{"formula": "MgIr2Ga", "sg": "P4/mmm", "xc": "PET-OMat-S (machine-learned potential)", "elastic stiffness coefficient c44 [GPa]": 105.3, "Hill-averaged Poisson ratio": 0.279, "longitudinal wave speed c_L in a polycrystal [km/s]": 4.810, "polycrystalline shear wave velocity [km/s]": 2.664, "Θ_D (elastic) [K]": 362.6}
{"formula": "Au2AgSn2", "sg": "P-3m1", "xc": "PBEsol", "remark": "without LO-TO splitting", "highest phonon wavenumber at q = 0 (without LO–TO splitting) [cm⁻¹]": 151}
{"formula": "V5Mo", "sg": "Cmmm", "xc": "HSE06", "electronic density of states near the Fermi level (within about 0.2 eV) [states/eV per atom]": 1.013}
{"formula": "ZnMoO4 (zinc molybdenum oxide)", "sg": "I41/a", "xc": "PBEsol", "hole eff. mass (directional harmonic avg.) [m_0]": 3.132}
{"formula": "LiYS2", "sg": "I41/amd", "xc": "HSE06", "calculated bandgap energy [eV]": 2.9}
{"formula": "Cd2SeS", "sg": "P-4m2", "case": "3/3 superlattice", "xc": "r2SCAN", "volume [Å3/atom]": 27}
{"formula": "CaScZn4", "sg": "Pmmm", "case": "+2% biaxial strain in the (001) plane, other dimensions held", "xc": "PBEsol", "remark": "without LO-TO splitting", "highest phonon wavenumber at q = 0 (without LO–TO splitting) [cm⁻¹]": 218}
{"formula": "HfSnSe4", "sg": "P2/m", "case": "at the lattice parameters of HfTiSe4", "xc": "vdW-DF2", "calculated bandgap energy [eV]": 0.0}
{"formula": "CaGe", "sg": "Cmcm", "case": "+3% biaxial strain parallel to (001)", "xc": "r2SCAN", "longest Ge bond length in the first coordination shell [Å]": 2.587, "strain along the (001) plane normal [%]": -1.374}
{"formula": "Cs3Rb2CuSb2", "sg": "R-3m", "xc": "r2SCAN", "minimum optical phonon frequency ω_min at the Γ point (imaginary modes negative) [cm⁻¹]": 32.44, "mean electronic dielectric constant ε_∞": 6.066, "directionally averaged long-wavelength refractive index": 2.463}
{"formula": "MnFeNiGa", "sg": "F-43m", "case": "at a pressure of 10 GPa", "xc": "SCAN", "magnetic moment [μB/atom]": 1.0, "observed": "MnFeNiGa (F-43m) at ambient pressure: saturation moment per atom 0.8625 μB (5 K, SQUID magnetometry)"}
{"formula": "AlBN2", "sg": "P-4m2", "xc": "r2SCAN", "lattice constant a [Å]": 2.797, "c [Å]": 8.200, "crystal density [g/cm^3]": 3.406, "average nearest-neighbor distance [Å]": 1.713, "smallest first-neighbour distance of boron [Å]": 1.643, "longest B bond length in the first coordination shell [Å]": 1.648}
{"formula": "Rb2PbCd2Se4", "sg": "C2/m", "case": "uniaxial [010] strain of +2%", "xc": "r2SCAN", "strain energy per atom [meV per atom]": 1.664, "uniaxial stress σ (positive in tension) [GPa]": 0.841}
{"formula": "Ca2AuN", "sg": "R-3m", "xc": "PBEsol", "polycrystalline shear modulus in the Voigt-Reuss-Hill approximation [GPa]": 32.14, "Young's modulus (Voigt–Reuss–Hill average) [GPa]": 82.15, "elastic stiffness coefficient c11 [GPa]": 106.8, "elastic stiffness coefficient c12 [GPa]": 36.38, "elastic stiffness coefficient c13 [GPa]": 39.72}
{"formula": "CaSnSeO6", "sg": "P312", "xc": "v2-sregTM", "average electron effective mass [m_0]": 0.45}
{"formula": "CoPt5", "sg": "P4/mmm", "xc": "r2SCAN", "E_f [eV per atom]": -0.1}
{"formula": "In6N2AsPSb2", "sg": "Cm", "xc": "WC", "electronic density of states near the Fermi level (within about 0.4 eV) [states/eV per atom]": 0.193}
{"formula": "D022 TaNi3", "case": "-1.2% biaxial strain parallel to (001)", "xc": "PBEsol", "remark": "without LO-TO splitting", "highest phonon wavenumber at q = 0 (without LO–TO splitting) [cm⁻¹]": 266}
{"formula": "Hf2TaC3", "sg": "I4/mmm", "xc": "BEEF-vdW", "electronic density of states near the Fermi level (within about 0.2 eV) [states/eV per atom]": 0.214}
{"formula": "MgZn5Te6", "sg": "P3m1", "case": "-0.8% biaxial strain parallel to (10-10)", "xc": "PET-OMat-S (machine-learned potential)", "volume [Å3/atom]": 30}
{"formula": "ScPt2Al", "sg": "P63/mmc", "case": "at the lattice parameters of ScPt2Sn", "xc": "WC", "calculated bandgap energy [eV]": 0.0}
{"formula": "FeB-type titanium monosilicide", "sg": "Pnma", "case": "+0.5% biaxial strain parallel to (001)", "xc": "optB86b-vdW", "volume [Å3/atom]": 15}
{"formula": "TaGa2Al3", "sg": "P-4m2", "case": "on the lattice of HfGa2Al3", "xc": "r2SCAN+SOC", "electronic density of states near the Fermi level (within about 0.2 eV) [states/eV per atom]": 0.406}
{"formula": "Rb2CaMgF6", "sg": "Fm-3m", "case": "at a pressure of 1.5 GPa", "xc": "HISS", "calculated bandgap energy [eV]": 10.5}